TlICl (space group R-3m) / r2SCAN+rVV10 / calculated energy gap 2.21 eV
ordered Cs2Te0.5S2.5 (space group Pmc21) / HSE06 / calculated energy gap 2.10 eV
BiBeHBO4(OH) (space group P1) / an optimally tuned hybrid with spin-orbit coupling / calculated energy gap 5.84 eV
MgInCl3 (space group Pnma) / HSE06 / calculated energy gap 2.69 eV
Ba3ZrO5 (space group Amm2) / HSE06 / calculated energy gap 4.16 eV
Ta2V3Ga (space group Amm2) / r2SCAN / calculated energy gap 0.00 eV
rock salt LiCl / HSE06 / calculated energy gap 7.90 eV; vs lab value: band gap = 9.4 eV (rock salt, mostly low-temperature values)
CdSb2O6 (space group P-31m) / HSE06 / calculated energy gap 3.53 eV; vs lab value: band gap = 3.48 eV (powder, diffuse reflectance)
Na3AsS3 (space group R3c) / GW (G0W0@r2SCAN) / calculated energy gap 3.90 eV
CsSb2F7 (space group C2) / DD-r2SCANH with spin-orbit coupling / calculated energy gap 7.65 eV
As2O3Te2Cl8 (space group P-43m) / r2SCAN+D4 / calculated energy gap 2.91 eV
Ta2Pt2GaAl (space group Pmmn) / HSE06 / calculated energy gap 0.00 eV
LiAlSiS4 (space group P222) / r2SCANh / calculated energy gap 4.07 eV
W2MoSe6 (space group P-62m) / HSE06 / calculated energy gap 1.80 eV
KTh2Se6 (space group I4/mmm) / r2SCAN+rVV10 / calculated energy gap 0.00 eV
Al3BS6 (space group P1) / r2SCAN / calculated energy gap 3.26 eV
TlReO4 (space group I41/amd) / r2SCAN / calculated energy gap 3.64 eV
NaLiSO4 (space group Pnma) / r2SCAN / calculated energy gap 6.50 eV
PbBr2Cl2 (space group C2/m) / HSE06 / calculated energy gap 3.01 eV
Sr2AsI (space group R-3m) / HSE06 / calculated energy gap 2.22 eV
Ta2O3BrCl3 (space group Cm) / HSE06 / calculated energy gap 3.26 eV
Mg5Ga3 (space group P63/mcm) / r2SCAN / calculated energy gap 0.00 eV
TiNI (space group P42/nmc) / r2SCAN+D4 / calculated energy gap 0.16 eV
SrMg7P (space group I4mm) / r2SCAN / calculated energy gap 0.00 eV
Hf2Ru3As2 (space group R3m) / r2SCAN+rVV10 / calculated energy gap 0.00 eV
K2O (space group Pnma) / HSE06 / calculated energy gap 3.83 eV
PON (space group P1) / HSE06 / calculated energy gap 6.37 eV
V3Fe3C (space group Fd-3m) / r2SCAN / calculated energy gap 0.00 eV
TiTc2Al2 (space group I4/mmm) / PBEsol / calculated energy gap 0.00 eV
Ca2ScSbO6 (space group Fm-3m) / HSE06 / calculated energy gap 5.69 eV
TlClO3 (space group R3m) / HSE06 / calculated energy gap 5.66 eV
YSeBr (space group Pmmn) / HSE06 / calculated energy gap 3.25 eV